AlB2-type tungsten diboride
functional: WC
volume per atom: 8.7 Å³/atom
lab value: volume = 8.03 Å³/atom (diffraction)

MoW3Au8 (space group Imm2)
functional: MACE-MPA-0 (machine-learned potential)
volume per atom: 16.7 Å³/atom